CdZn3O4 (space group Cm), at 12 GPa
functional: MACE-MPA-0 (machine-learned potential)
cell volume per atom: 12.3 A^3/atom

NbTaN₂ (space group Pm, no. 6), uniaxial [100] strain of +1%
functional: DFT-r2SCAN
density of electronic states g(E) within roughly 0.4 eV on either side of the Fermi level: 0.119 states/eV per atom
E(ε) − E(0): 1.484 meV per atom
longitudinal stress in uniaxial tension (+) or compression (−): 4.341 GPa

TiLiC₂O₆ (space group R32, no. 155)
functional: PET-OMat-S (machine-learned potential)
shear modulus (VRH average): 26.86 GPa
E_Hill: 70.94 GPa
elastic tensor component C11: 150.8 GPa
elastic tensor component C12: 42.70 GPa
elastic tensor component C13: 22.37 GPa
elastic tensor component C33: 123.5 GPa

CoNiSi2 (space group Pmn21), +2% biaxial strain in the (001) plane
functional: DFT (LDA)
cell volume per atom: 11.6 A^3/atom

TaZr₂HfSi₄ (space group Pmm2, no. 25)
functional: DFT-PBEsol
density of electronic states g(E) within roughly 0.2 eV on either side of the Fermi level: 0.479 states/eV per atom

wurtzite ZnTe (space group P6₃mc, no. 186)
functional: DFT-PBE
computed electronic band gap: 1.37 eV
experimental value: ZnTe (P63mc): band gap = 2.3 eV (nanostructure, micro-photoluminescence of single nanowires at room temperature)

SnPbCsI₅ (space group Fmmm, no. 69), uniaxial [010] strain of +0.5%
functional: revPBE+D3(BJ)
computed electronic band gap: 1.61 eV

GeSi₅C₆ (space group P3m1, no. 156)
functional: MACE-MPA-0 (machine-learned potential)
formation enthalpy: -0.15 eV atom⁻¹